First-principles data

We ran rev-vdW-DF2 on AlTe in C2/m and found that its mean atomic volume is 31.4 Å³/atom.
When PbTe in P63/mmc, No. 194 (started as NiAs type) is calculated with LDA, the mean atomic volume is 32.7 Å³/atom. In the lab, PbTe (Fm-3m) shows a volume of 29.18 Å³/atom (diffraction).
When B27-TiB (+3% uniaxial strain along [100]) is calculated with PBEsol, the mean atomic volume is 10.6 Å³/atom. Experimentally, unstrained TiB (Pnma) has a volume of 10.67 Å³/atom (diffraction).
We ran r²SCAN on stannite-type Cu2CdGeTe4 (-1.2% biaxial strain in the (001) plane) and found that its mean atomic volume is 28.4 Å³/atom.
We ran r²SCAN on AgCu2GaTe4 in I-42m, No. 121 and found that its mean atomic volume is 27.5 Å³/atom.
When Pb2LaNbO6 in C2/m, No. 12 is calculated with PBEsol, the mean atomic volume is 15.2 Å³/atom.
When CsHN2MoO9 in P21/c, No. 14 is calculated with PBEsol, the mean atomic volume is 16.6 Å³/atom.
When Mg6GeO8 in Fm-3m, No. 225 (+1.6% biaxial strain in the (001) plane) is calculated with PBEsol, the mean atomic volume is 10.2 Å³/atom.
We ran r²SCAN on In6MoO12 in R-3, No. 148 and found that its mean atomic volume is 12.3 Å³/atom.
We ran PBEsol on RuPtAg2Al4 in P4mm, No. 99 and found that its mean atomic volume is 14.7 Å³/atom.
When YZn2AlGa in P4/nmm is calculated with PET-OMat-S (machine-learned potential), the mean atomic volume is 18.4 Å³/atom.
We ran r2SCAN+D3(BJ) on Te2Se in R3m, No. 160 and found that its mean atomic volume is 30.8 Å³/atom.
We ran LDA on Co3CuN in Pm-3m (remark: doubtful) and found that its mean atomic volume is 9.5 Å³/atom.
We ran r²SCAN on Cs2NaFeF6 in Fm-3m, No. 225 and found that its mean atomic volume is 16.6 Å³/atom. In experiments on it, the volume is 16.68 Å³/atom (diffraction).
When VFe2Ni3 in P4/mmm, No. 123 (+2.4% biaxial strain in the (001) plane) is calculated with MACE-MPA-0 (machine-learned potential), the mean atomic volume is 11.9 Å³/atom.
We ran SevenNet-l3i5 (machine-learned potential) on Ba2MnTeO6 in P4/mmm, No. 123 (P4/mmm order with 67% unlike pairs) and found that its mean atomic volume is 14.7 Å³/atom. When Ba2MnTeO6 (Fm-3m) is measured, the volume is 13.82 Å³/atom (2 K, diffraction).
We ran r²SCAN on Nb2Sn3Ge in Fdd2, No. 43 (+2.4% uniaxial strain along [001]) and found that its mean atomic volume is 21.6 Å³/atom.
We ran SevenNet-l3i5 (machine-learned potential) on NiPtSi2 in Pmc21 and found that its mean atomic volume is 13.7 Å³/atom.
When Hf2TiVO8 in Pmm2 (+0.8% uniaxial strain along [010]) is calculated with r²SCAN, the mean atomic volume is 12.5 Å³/atom.
We ran HSE06 on LiHfPd2 in Fm-3m, No. 225 and found that its mean atomic volume is 16.1 Å³/atom.
When VPt2S2Se4 in P-3m1, No. 164 (spins alternating (0001) planes) is calculated with rev-vdW-DF2, the mean atomic volume is 19.9 Å³/atom.
We ran PBEsol on Sr4O2TeSe in Amm2, No. 38 and found that its mean atomic volume is 26.3 Å³/atom.
We ran PBEsol on Hf8NiPd in P4/mmm, No. 123 (-1% uniaxial strain along [110]) and found that its mean atomic volume is 19.4 Å³/atom.
We ran PBEsol on Cd3MnS3Se in Amm2, No. 38 (-1% biaxial strain in the (001) plane) and found that its mean atomic volume is 24.4 Å³/atom.